Calculated properties

Calculations on a Br atom occupying a Te lattice site in ordered PtSe₁.₅Te₀.₅ (No. 10) (substitution level 1/4) with MS-PBEl yield a density of states N(E) averaged over approximately EF ± 0.4 eV of 0.326 states/eV per atom.
Calculations on a S atom occupying a N lattice site in Ti₃Zn₃N (No. 227) (substitution level 1/4) with DFT (PBEsol) yield a density of states N(E) averaged over approximately EF ± 0.4 eV of 0.697 states/eV per atom.
Calculations on V substituting for Nb (site 1 of 2) in NbS3-I (P-1) (1 in 8) with rVV10 yield a density of states N(E) averaged over approximately EF ± 0.4 eV of 0.201 states/eV per atom.
With DFT (PBEsol), we obtain for Pu4SeS3 (Pm-3m) a density of states N(E) averaged over approximately EF ± 0.4 eV of 2.849 states/eV per atom, a spin polarisation near the Fermi level of 88.60 %, a polycrystalline shear modulus in the Voigt-Reuss-Hill approximation of 47.68 GPa, a Hill-averaged Young's modulus of 120.6 GPa, a highest Γ-point phonon frequency of the simulation cell of 251.3 cm-1 and a maximum local spin moment of 4.888 Bohr magnetons.
Calculations on Ag substituting for Ir (next to 4 Ir and 8 Ta) in Ta3WIr4 (Pmmm) (1 in 16) with vdW-DF-cx yield a density of states N(E) averaged over approximately EF ± 0.4 eV of 0.630 states/eV per atom.
With rVV10, we obtain for a Ga atom occupying a Si lattice site in NbSiSe (No. 129) (substitution level 1/8) a density of states N(E) averaged over approximately EF ± 0.4 eV of 0.449 states/eV per atom.
Calculations on Ta2WMn (Pmma) with AM05 yield a density of states N(E) averaged over approximately EF ± 0.4 eV of 0.557 states/eV per atom.
With r2SCAN+SOC, we obtain for a Na atom occupying a Sn lattice site in zeta′-Au₅Sn (substitution level 1/4) (remark: doubtful) a density of states N(E) averaged over approximately EF ± 0.4 eV of 0.319 states/eV per atom.
Calculations on Y₂Ir₃Ga (No. 166) with DFT (PBEsol) yield a density of states N(E) averaged over approximately EF ± 0.4 eV of 0.648 states/eV per atom.
With r2SCAN meta-GGA, we obtain for a neutral Cu-on-Ge antisite defect in CuTiGe (No. 186) (36 atoms per supercell) a density of states N(E) averaged over approximately EF ± 0.4 eV of 0.467 states/eV per atom.
Calculations on a neutral C-on-Si antisite defect (site 1 of 2) in TiMoSiC₃ (No. 156) (48 atoms per supercell) with r2SCAN meta-GGA yield a density of states N(E) averaged over approximately EF ± 0.4 eV of 0.224 states/eV per atom.
Calculations on a Zn atom occupying a Cu lattice site in ZrAuCu (No. 187) (substitution level 1/12) with DFT (PBEsol) yield a density of states N(E) averaged over approximately EF ± 0.4 eV of 0.572 states/eV per atom.
With DFT (PBEsol), we obtain for rock-salt CrN (remark: not the ground state) a density of states N(E) averaged over approximately EF ± 0.4 eV of 1.009 states/eV per atom and a spin polarisation near the Fermi level of 48.98 %.
With r2SCAN meta-GGA, we obtain for a Co atom occupying a Fe lattice site in Mn₃FeAl₄ (No. 123) (substitution level 1/4) (remark: doubtful: the cell isn't fully relaxed) a density of states N(E) averaged over approximately EF ± 0.4 eV of 0.523 states/eV per atom, a spin polarisation near the Fermi level of -36.82 %, a total spin moment ms of the cell of 34.54 Bohr magnetons and a maximum local spin moment of 2.936 Bohr magnetons.
With DFT (PBEsol), we obtain for Ti₁₃Co₂ (No. 2) a density of states N(E) averaged over approximately EF ± 0.4 eV of 1.267 states/eV per atom.
Calculations on an Ag atom occupying a Pd lattice site in Sr₂PdNiAs₄ (No. 6) (substitution level 1/4) with BLYP (remark: doubtful: the average over energy may be far from the value at the Fermi level itself, and can even change the other way) yield a density of states N(E) averaged over approximately EF ± 0.4 eV of 0.417 states/eV per atom.
With vdW-DF3-opt2, we obtain for CoPdNiSi₆ (No. 156) (remark: doubtful) a density of states N(E) averaged over approximately EF ± 0.4 eV of 0.213 states/eV per atom.
Calculations on a neutral Y vacancy in YCoGe (P4/nmm) (24-atom cell) with r2SCAN+rVV10 yield a density of states N(E) averaged over approximately EF ± 0.4 eV of 0.721 states/eV per atom.
With WC, we obtain for L12-ordered Au₃Cu a density of states N(E) averaged over approximately EF ± 0.4 eV of 0.243 states/eV per atom.
With r2SCAN meta-GGA, we obtain for Nb substituting for Ta in TaMoSi2C4 (P3m1) (1 in 4) a density of states N(E) averaged over approximately EF ± 0.4 eV of 0.353 states/eV per atom.
Calculations on Zr₂WCrMo₂ (No. 12) with DFT (PBEsol) yield a density of states N(E) averaged over approximately EF ± 0.4 eV of 0.659 states/eV per atom and a ΔH_mix relative to Zr₂WMo₃ (R3̄m) and Zr₂WCr₃ (R3̄m) of 8.496 meV atom⁻¹.
Calculations on Heusler TiCo₂Al with r2SCAN meta-GGA yield a density of states N(E) averaged over approximately EF ± 0.4 eV of 0.347 states/eV per atom, a spin polarisation near the Fermi level of 86.37 % and a maximum local spin moment of 0.807 Bohr magnetons. Experiment gives it an ordered moment of 0.35 μB (for Co).
With SOGGA, we obtain for Ti5ZnSb2 (I4/mcm) a density of states N(E) averaged over approximately EF ± 0.4 eV of 1.038 states/eV per atom.
Calculations on the neutral O interstitial in Mo₂Si (No. 140) (24 atoms per supercell) with DFT (PBEsol) yield a density of states N(E) averaged over approximately EF ± 0.4 eV of 0.654 states/eV per atom.